Crystal & Symmetry & Functional & Remark & Highest Γ-point phonon frequency [cm-1] & measured \\
\hline
wurtzite GaP & P6$_{3}$mc, no. 186 & DFT-LDA & without LO-TO splitting & 377 & GaP (zinc blende, F-43m): highest zone-centre phonon 367 cm⁻¹ (Raman spectroscopy) \\